1. BaCaRuO4 (space group I4mm): HSE06 hybrid DFT maximum site-projected spin moment 1.133 μB
2. ZnMgCd2Te4 (space group I-4), point defect Al_Cd (site 2 of 2), sublattice concentration 1/8: DFT (PBE) (remark: doubtful) M_tot per cell 0.250 μB, maximum site-projected spin moment 0.050 μB
3. PdNa2C2 (space group P-3m1), point defect B_C, sublattice concentration 1/12: r2SCAN meta-GGA (remark: doubtful) calculated largest spacing between adjacent energy levels near the Fermi level 0.566 eV [experiment: undoped PdNa2C2 (P-3m1): smallest direct gap 2.09 eV (powder, diffuse reflectance)]
4. Ti2SnNbSr4O12 (space group I4/mmm): MACE-MPA-0 (machine-learned potential) formation energy -2.98 eV/atom
5. VWS3Se (space group P3m1): DFT (PBEsol) electronic density of states near the Fermi level (within about 0.4 eV) 0.282 states/eV per atom, spin polarization P close to the Fermi level -15.41 %, maximum site-projected spin moment 0.650 μB
6. Hg3ZnS2Te2 (space group P3m1): DFT (PBEsol) atomic volume 28.2 Å3/atom
7. NbTaC2 (space group R-3m), (010) surface plane, 6.3 Å thick layer: PET-OMat-S (machine-learned potential) surface energy σ 2.85 J/m2
8. tetragonal tungstia (space group P4/ncc): r2SCAN meta-GGA calculated VBM–CBM gap 1.34 eV [experiment: WO3 (P21/c): band gap 2.7 eV (n-type)]
9. MoP (space group P-6m2), (11-20) surface, 8.1 Å film: DFT (PBE) WF 4.53 eV
10. Nb2TaTiN4 (space group P3m1), point defect Sb_Ta, sublattice concentration 1/4: r2SCAN+SOC electronic density of states near the Fermi level (within about 0.4 eV) 0.305 states/eV per atom
11. β-Ge3N4 (space group P63/m), neutral Ge vacancy, 28-atom cell, Ge-rich: DFT (PBE) E_f 8.70 eV
12. carborundum (SiC) (space group Cm), (010) surface plane, 5.8 Å thick layer: DFT (PBEsol) surface energy σ 0.46 J/m2 [experiment: SiC (hexagonal, P63mc): mean surface energy 3 J/m²]
13. WC-type NbN (space group P-6m2), (11-20) surface, 8.9 Å film: r2SCAN meta-GGA WF 4.16 eV [experiment: NbN (phase not stated): work function 3.92 eV]
14. Pb5S3SeTe (space group R3m): DFT (PBEsol) length of lattice vector a 4.277 Å, lattice constant c 52.35 Å, mass density 8.043 g/cm³, average distance from each atom to its closest neighbor 3.000 Å, closest atom–atom distance 2.960 Å
15. cubic spinel zinc indate: WC atomic volume 12.7 Å3/atom
16. Al5GaAs6 (space group Cm), point defect H_i^{0}, 36 atoms/cell: DFT (PBE) maximum host-atom displacement 0.510 Å